r²SCAN predicts that the Hf-Cu-Al compound Hf4CuAl (P4/mmm) has a volume of 19 A^3/atom.
PBEsol gives Zn3SeTe2 (C222) (remark: doubtful) a hole eff. mass (directional harmonic avg.) of 0.266 m₀.
PET-OMat-S (machine-learned potential) predicts that the Ru-Ni compound Ru4Ni3 (I4/mmm) has a volume of 13 A^3/atom.
r²SCAN predicts that NbMo2SiC4 (P3m1) (P3m1 ordering, 20% unlike pairs) has a unit-cell parameter a of 3.232 Å, a cell length c of 11.09 Å, a ρ_calc of 5.976 g/cm³ and a nearest-neighbor distance averaged over all atoms of 1.982 Å.
PET-OMat-S (machine-learned potential) gives the Mg-Hf-Ag compound Mg4HfAg5 (P4/mmm) a formation energy from the elements of -0.2 eV/atom.
PBEsol gives CaLaAgS2Se (Cmcm) (in the PbLaAgS2Se lattice) a computed E_g^dir of 1.714 eV.
r²SCAN gives KNaPH (P3m1) (+3% uniaxial strain parallel to [11-20]) a hole eff. mass (directional harmonic avg.) of 1.162 m₀, a strain energy of 2.482 meV/atom and an axial stress under uniaxial loading (tensile positive) of 1.160 GPa.
MACE-MPA-0 (machine-learned potential) predicts that the Cr-Ru-Fe-Al compound CrRuFeAl (F-43m) has a formation energy from the elements of -0.2 eV/atom.
PBEsol gives the Mg-Ir-Pt-Al compound Mg4IrPtAl2 (P-6m2) (+1% biaxial strain parallel to (0001)) a density of states within about 0.2 eV of the Fermi energy of 0.477 states/eV per atom and a mean in-plane stress (negative in compression) of 2.161 GPa.
PBEsol gives L12 Pt3Ag (Pm-3m) (+0.75% uniaxial strain parallel to [111]) an average v_F of 4.288 10⁵ m/s, a strain energy of 0.643 meV/atom and an axial stress under uniaxial loading (tensile positive) of 1.822 GPa.
r²SCAN gives Ag2Au6GeSb (C2) a volume of 18 A^3/atom.
MACE-MPA-0 (machine-learned potential) predicts that the hafnium molybdenum chromium nitride HfMo3Cr2N6 (P3m1) has a single-crystal elastic constant C44 of 154.5 GPa, a Poisson's ratio (Voigt–Reuss–Hill average) of 0.305, a speed of sound (longitudinal, polycrystalline) of 7.589 km s⁻¹, a polycrystalline shear wave velocity of 4.016 km s⁻¹ and a θ_D from elastic constants of 623.0 K.
PBEsol predicts that the Nb-Ru compound Nb3Ru (Pm-3n) (+0.5% uniaxial strain parallel to [111]) has a volume of 17 A^3/atom.
MS-B86bl gives the cesium lithium cobalt fluoride Cs2LiCoF6 (P-3m1) a magnetic moment per atom of 0.4 μB per atom.
PBEsol predicts that Hf3Rh2CoAl3 (P-62m) has a volume of 16 A^3/atom.
RS-DDH predicts that the molybdenum chloride MoCl6 (P-31m) (2 GPa) has a computed bandgap energy of 1.8 eV.
TPSS gives the Ta-Mo compound TaMo7 (P4/mmm) a density of states within about 0.2 eV of the Fermi energy of 0.524 states/eV per atom.
HISS predicts that ordered Ba1.5Sr0.5Ti2O5 (I4/mmm) has a density of states within about 0.4 eV of the Fermi energy of 0.130 states/eV per atom and a largest single-site spin moment (m_max) of 0.206 μ_B.
r2SCAN+D3(BJ) predicts that the titanium tin niobium sulfide TiSn2NbS8 (P3m1) has a formation energy from the elements of -1.0 eV/atom.
r²SCAN predicts that ordered GeS0.5Se0.25Te0.25 (R3m) (R3m ordering, 10% unlike pairs) has a volume of 23 A^3/atom.
rev-vdW-DF2 gives RhSeSO8 (Cm) (8 GPa) a largest O–ligand distance in the first coordination shell of 1.980 Å and a volumetric change of -18.71 %.
HSE06 gives NaFeClBr3 (P1) (on the lattice of AgFeClBr3) a computed bandgap energy of 3.1 eV.
HSE06 gives the zirconium telluride ZrTe3 (P2_1/m) a computed bandgap energy of 0.0 eV. In the lab, ZrTe3 (P21/m) shows a band gap of 0 eV (monoclinic, a metal, no gap).
MACE-MPA-0 (machine-learned potential) predicts that BaTlO6I (P312) has a bulk elastic modulus of 66 GPa.
r²SCAN gives Sr2Cu2CdO2Se2 (I4/mmm) (on the lattice of Sr2Cu2ZnO2Se2) a density of states within about 0.2 eV of the Fermi energy of 0.017 states/eV per atom.
PET-OMat-S (machine-learned potential) gives the Pt-Ni-Cu compound Pt2NiCu5 (C2/m) (remark: without LO-TO splitting) a top zone-centre optical mode of 253 1/cm.
PBEsol gives the Pt-Pd-Li-Ga compound PtPdLiGa (P4mm) (remark: doubtful: the cell is unstable against strain in DFT) a single-crystal elastic constant C11 of 126.5 GPa, a single-crystal elastic constant C12 of 169.3 GPa, a single-crystal elastic constant C13 of 106.6 GPa, a single-crystal elastic constant C33 of 219.8 GPa and a single-crystal elastic constant C44 of 68.28 GPa.
PET-MAD-S 1.6 (machine-learned potential) predicts that ordered In0.8Ga0.2P0.8As0.2 (R3m) has a bulk elastic modulus of 65 GPa.
LDA gives a 2D form of aluminum selenide AlSe a CBM depth below vacuum of 4.1 eV.
mTASK gives Rb4BeAsP (R3m) (in the Cs4BeAsP lattice) a hole eff. mass (directional harmonic avg.) of 3.469 m₀.
optB88-vdW gives A15 Nb3Ge a volume of 17 A^3/atom. Measurements on it find a volume of 17.25 Å³/atom (diffraction).
vdW-DF2 gives Al5As4Sb (I-4) (+0.75% uniaxial strain along [001]) a volume of 26 A^3/atom.